Calculated properties

Ni1 Ru1 Si4 [R-3m]; MACE-MPA-0 (machine-learned potential); B_0 156 GPa
Ba1 Mg1 O7 Te2 [Ama2], -1.5% uniaxial strain along [100]; DFT-r2SCAN; calculated direct gap E_g,dir 2.764 eV
Fe2 Mn1 Ni3 [P4/mmm], -0.8% biaxial strain in the (001) plane; PET-OMat-S (machine-learned potential); atomic volume 11.2 Å³/atom
O6 Si2 Zr1 [C222]; DFT-PBEsol; electron effective mass 0.62 m_e
TaNb2VN4 [R3m], at 3 GPa; SCAN; atomic volume 10.2 Å³/atom
Cd3 Mg1 O6 Zn2 [Cm]; PBEsol0; calculated direct gap E_g,dir 2.339 eV
C2 Pd1 Rb2 [P-3m1], -1.5% biaxial strain in the (0001) plane; DFT-PBE; strain-induced change in total energy 2.113 meV/atom; mean biaxial stress (tension positive) -0.778 GPa
rocksalt LiCl [Fm-3m], -1% biaxial strain in the (001) plane; DFT-r2SCAN; electron effective mass 0.47 m_e
C2 N3 Nb3 Zr2 [R3m], at 12 GPa; DFT-r2SCAN; density of states within about 0.2 eV of the Fermi energy 0.314 states/eV per atom
Ba2 O6 Ru1 Ti1 [P4/mmm], +1.5% biaxial strain in the (100) plane; DFT (LDA) (remark: doubtful); magnetic moment per atom 0.00 μ_B/atom
Cl4 Pb1 Sn1, two-dimensional (2D) nanosheet, +1% uniaxial strain along a shortest lattice vector; HSE06@PBE; calculated direct gap E_g,dir 3.823 eV
B3 Mn7 Zn5 [Pmma]; DFT-PBE; ΔE_f -0.07 eV atom⁻¹
Ag1 In1 O1 S1 [P3m1], at 4 GPa; PET-OMat-S (machine-learned potential); atomic volume 19.2 Å³/atom
ε-Fe, +0.5% biaxial strain in the (0001) plane; MEAM (force field); atomic volume 11.8 Å³/atom [experiment: unstrained Fe (Im-3m): volume = 11.77 Å³/atom (300 K, diffraction)]
SiO2 [P6322]; DFT-PBE; a 5.101 angstrom; lattice constant c 8.629 angstrom; calculated density 2.053 g/cc; mean NN distance 1.620 angstrom; shortest Si–neighbor distance in the first coordination shell 1.615 angstrom; maximum first-shell Si–neighbour separation r_max 1.624 angstrom [experiment: a = 5.01 Å (β-tridymite (intermediate)); SiO2 (amorphous, fused quartz): density = 2200 kg/m³ (298 K)]
Mn1 Pt1 Sb1 [F-43m]; SevenNet-0 (machine-learned potential); softest optical mode frequency at q = 0 (negative if unstable) 147.5 cm⁻¹
ScTlS2 [P63/mmc], -2% biaxial strain in the (10-10) plane; DFT-PBEsol (remark: doubtful); average electronic part of the relative permittivity 9.606; zero-frequency electronic refractive index (directional average) 3.099
Mo2 Nb1 Se8 W1 [Pmm2], +3% biaxial strain in the (010) plane; PBE+D3(BJ); a 3.414 angstrom; length of lattice vector b 12.42 angstrom; lattice constant c 5.916 angstrom; calculated density 7.286 g/cc; mean NN distance 2.555 angstrom; shortest W–neighbor distance in the first coordination shell 2.552 angstrom
Cu1 Ni1 [P-6m2]; DFT-r2SCAN; average Fermi velocity 3.770 10⁵ m/s
BaPbS2 [R-3m]; DFT-PBEsol; electron effective mass 0.27 m_e
Au2 Ge1 In1 La2 [P3m1], +1% uniaxial strain along [1-100]; DFT-r2SCAN; atomic volume 25.3 Å³/atom
Ge5 N8 Si1 [Pm], -0.75% uniaxial strain along [001]; PET-OMat-S (machine-learned potential); strain-induced change in total energy 0.500 meV/atom; uniaxial stress (+ tensile, − compressive) -1.710 GPa
Au1 Ni1 Sn2 [P-3m1]; PBE+rVV10L; density of states within about 0.2 eV of the Fermi energy 0.464 states/eV per atom; average Fermi velocity 7.208 10⁵ m/s
Hg3 S1 Se2 [I-4m2], on the lattice of Cd3SSe2; DFT-PBEsol (remark: without LO-TO splitting); maximum zone-center phonon frequency (no LO-TO splitting) 241 cm⁻¹
Ge3Si5 [Pmm2], +2% biaxial strain in the (001) plane; DFT-PBEsol (remark: without LO-TO splitting); maximum zone-center phonon frequency (no LO-TO splitting) 469 cm⁻¹
Mo1 S6 Se2 W3 [Imm2], +1% biaxial strain in the (010) plane; PBE+D3(BJ); a 3.216 angstrom; length of lattice vector b 24.58 angstrom; lattice constant c 5.563 angstrom; calculated density 7.534 g/cc; mean NN distance 2.432 angstrom; shortest S–neighbor distance in the first coordination shell 2.406 angstrom
cubic ZrO2 [Fm-3m]; DFT-r2SCAN; softest optical mode frequency at q = 0 (negative if unstable) 243.1 cm⁻¹; average electronic part of the relative permittivity 5.322; zero-frequency electronic refractive index (directional average) 2.307; n_e − n_o 0.000 [experiment: electronic permittivity = 4.8 (cubic), refractive index = 2.15 (cubic, single crystal, at 589 nm); ZrO2 (baddeleyite, P21/c): size of the birefringence = 0.07 (single crystal, at 589 nm)]
Al2 As1 Ga2 Sb3 [P-4m2]; MACE-MPA-0 (machine-learned potential); stiffness matrix element C44 35.95 GPa; Hill-averaged Poisson ratio 0.288; calculated Vickers hardness (empirical relation) 3.992 GPa; longitudinal wave speed c_L in a polycrystal 4.373 km/s; polycrystalline transverse sound velocity 2.384 km/s; θ_D from the mean sound velocity 259.9 K
Mo3 S8 Ta1 [P-6m2]; PBE+D3(BJ); calculated density 5.692 g/cc; mean NN distance 2.417 angstrom; a 3.189 angstrom; lattice constant c 24.02 angstrom; avg. NN distance at the Ta site (6 neighbors) 2.444 angstrom
Li3 N1 [P6/mmm], -0.5% biaxial strain in the (0001) plane; DFT-PBEsol; strain-induced change in total energy 0.460 meV/atom; mean biaxial stress (tension positive) -0.824 GPa
WMoS4 [Pm], -1% biaxial strain in the (001) plane; PBE+D3(BJ) (remark: without LO-TO splitting); maximum zone-center phonon frequency (no LO-TO splitting) 456 cm⁻¹
Al2 Ni1 [I4/mmm]; DFT-r2SCAN; density of states within about 0.2 eV of the Fermi energy 0.253 states/eV per atom; average Fermi velocity 7.972 10⁵ m/s